Simulation summary

Within r2SCAN, InAgF2Cl2 [P4mm] (at 2 GPa) is found to have a mean density of states in a window of roughly ±0.2 eV centred on EF of 0.187 states/eV per atom.
CoCdS₂ [R3m, no. 160] was studied in r2SCAN, where its mean density of states in a window of roughly ±0.2 eV centred on EF equals 0.242 states/eV per atom, its mean magnitude of the group velocity on the Fermi surface equals 2.084 10⁵ m/s, its spin polarization near the Fermi level equals -24.37 % and its maximum local spin moment equals 2.378 μ_B.
Within optB88-vdW, NiFe₅ [Cmmm, no. 65] (ε_biax = +1.5% in the (001) plane) is found to have a mean density of states in a window of roughly ±0.2 eV centred on EF of 0.928 states/eV per atom, a spin polarization near the Fermi level of -54.75 % and a maximum local spin moment of 2.610 μ_B.
Ag₂PNS₄ [Cm, no. 8] (ε_biax = +0.8% in the (001) plane) was studied in PBE+D3(BJ), where its mean density of states in a window of roughly ±0.2 eV centred on EF equals 0.384 states/eV per atom, its strain energy equals 0.068 meV/atom and its average of the two in-plane principal stresses (tension taken as positive) equals 0.173 GPa.
Within optB88-vdW, TiPt₆Si₂ [P6̄2m, no. 189] is found to have a mean density of states in a window of roughly ±0.2 eV centred on EF of 0.259 states/eV per atom.
Within r2SCAN+rVV10, VTa2NbC4 [Pmm2] (remark: doubtful: the average over energy may be far from the value at the Fermi level itself, and can even change the other way) is found to have a mean density of states in a window of roughly ±0.2 eV centred on EF of 0.398 states/eV per atom.
Within PBE, NbTiSr₂O₆ [P4/mmm, no. 123] (+1.6% axial strain in the [001] direction) is found to have a mean density of states in a window of roughly ±0.2 eV centred on EF of 0.191 states/eV per atom.
Ti₂SeS [Pmm2, no. 25] was studied in r2SCAN (remark: doubtful), where its mean density of states in a window of roughly ±0.2 eV centred on EF equals 0.168 states/eV per atom.
Nb₃TaSi₃Ge [Pm, no. 6] (+2.4% strain along the [001] axis, no transverse cell relaxation) was studied in PBEsol, where its mean density of states in a window of roughly ±0.2 eV centred on EF equals 0.499 states/eV per atom, its strain energy equals 8.045 meV/atom and its uniaxial tensile stress (negative in compression) equals 6.380 GPa.
PbAu₃ [Fm3̄m, no. 225] was studied in r2SCAN, where its mean density of states in a window of roughly ±0.2 eV centred on EF equals 0.265 states/eV per atom and its mean magnitude of the group velocity on the Fermi surface equals 10.50 10⁵ m/s.
A two-dimensional crystal of MoSnS₄ (biaxial strain ε∥ = -1%) was studied in RPBE, where its mean density of states in a window of roughly ±0.2 eV centred on EF equals 0.361 states/eV per atom.
LiO [P4₂/mmc, no. 131] was studied in PBEsol, where its mean density of states in a window of roughly ±0.2 eV centred on EF equals 0.413 states/eV per atom.
Na4CdTl3 [P-4m2] (-3% biaxial strain in the (100) plane, other dimensions held) was studied in PBE, where its mean density of states in a window of roughly ±0.2 eV centred on EF equals 0.261 states/eV per atom, its strain energy equals 8.069 meV/atom and its average of the two in-plane principal stresses (tension taken as positive) equals -1.711 GPa.
Within AM05, PbBaP [P6̄m2, no. 187] is found to have a mean density of states in a window of roughly ±0.2 eV centred on EF of 0.390 states/eV per atom and a mean magnitude of the group velocity on the Fermi surface of 5.915 10⁵ m/s.
Pd₃PtSi₄ [R3, no. 146] was studied in r2SCAN, where its mean density of states in a window of roughly ±0.2 eV centred on EF equals 0.320 states/eV per atom.
Within PBE, TaFePb₂O₆ [Pmm2, no. 25] ((010)-plane biaxial strain: +2%, cell clamped out of plane) (remark: not the ground state) is found to have a mean density of states in a window of roughly ±0.2 eV centred on EF of 0.165 states/eV per atom, a spin polarization near the Fermi level of -49.01 %, a maximum local spin moment of 3.714 μ_B, a strain energy of 6.542 meV/atom and an average of the two in-plane principal stresses (tension taken as positive) of 4.272 GPa. Experimentally, unstrained TaFePb2O6 (alloy, R3m) has an ordered moment of 3.08 μB (for Fe, 10 K, neutron powder diffraction).